Simulation summary

Q: What does DFT (PBEsol) give for a neutral Al vacancy defect (site 5 of 7) in Al3Co (space group #2) (32-atom cell, Co-rich)?
A: The formation enthalpy is 0.86 eV.

Task: estimate the DFT (r2SCAN) result for Sc3Y5As2P6 (space group #166).
Answer: formation energy from the elements -1.78 eV/atom

Task: estimate the PET-MAD-S 1.6 (machine-learned potential) result for Ca3TaNb3N8 (space group R-3m).
Answer: elastic constant C44 105.1 GPa and Poisson's ratio from the Hill-averaged bulk and shear moduli 0.225

Q: What does N12 give for D022 Al3V (space group #139)?
A: The DOS near EF (about ±0.4 eV) is 0.302 states/eV per atom.

Q: What does PBEsol+DMFT give for Co3C2Se2O10 (space group #12)?
A: The largest paramagnetic-state d-shell local moment at long times is 2.885 Bohr magnetons and the largest instantaneous d-shell magnetic moment is 2.906 Bohr magnetons.

Task: estimate the HSEsol result for the (10-10) surface of BaO (space group #194) (7.8 Å film).
Answer: E_vac − E_CBM 0.90 eV
Experimentally, BaO (Fm-3m) has an electron affinity of 0.57 eV (powder, quoted from Tsou and Hensley).

Task: estimate the DFT (r2SCAN) result for Ga-site Hf in α-GaAgO2 (space group #166) (1 in 7) (remark: doubtful).
Answer: substitution energy -3.20 eV

Task: estimate the r²SCAN+rVV10 result for O substituting for C in V3C (space group Cmcm) (1 in 6).
Answer: DOS near EF (about ±0.4 eV) 0.523 states/eV per atom

Q: What does DFT (PBEsol) give for a (110) film of Ca2Pd2In3 (about 8 Å thick (on the ordered crystal's own axes), with Ba for the outermost Ca)?
A: The vacuum work function is 2.35 eV.

Q: What does DFT (r2SCAN) give for Zr-site Nb in ZnPtIrZr (space group #119) (1 in 8)?
A: The DOS near EF (about ±0.4 eV) is 0.310 states/eV per atom.

Q: What does r²SCAN+D3(BJ) give for a neutral Ti vacancy (14-fold site) in Ti6V7 (space group R-3m) (52-atom cell, V-rich)?
A: The formation enthalpy is 2.39 eV.

Q: What does DFT (PBEsol) give for Fe3Mn3Ge2 (space group #187)?
A: The DOS near EF (about ±0.4 eV) is 0.991 states/eV per atom, the DOS spin polarization near EF is 5.35 % and the max. atomic spin moment ms is 1.657 Bohr magnetons.

Task: estimate the hybrid DFT (HSE06) result for the (100) surface of Ga4Y (space group #74) (6.6 Å film) (remark: doubtful).
Answer: DOS near EF (about ±0.2 eV) 0.251 states/eV per atom

Q: What does hybrid DFT (HSE06) give for Sc-site Cd (4-fold site) in Sc4MgCaO8 (space group #160) (1 in 16)?
A: The theoretical largest gap near EF is 5.185 eV, the theoretical electronic gap between occupied and empty levels is 0.000 eV, the M_tot per cell is 1 Bohr magnetons and the max. atomic spin moment ms is 0.144 Bohr magnetons.

Task: estimate the DFT (r2SCAN) result for the (110) surface of Ag2Cu3F8 (space group C2/m) (15.3 Å film).
Answer: max. atomic spin moment ms 0.773 Bohr magnetons

Q: What does optB86b-vdW give for Al substituting for Si (9-fold site) in LaPd6Si4 (space group P-6m2) (1 in 12)?
A: The DOS near EF (about ±0.4 eV) is 0.437 states/eV per atom.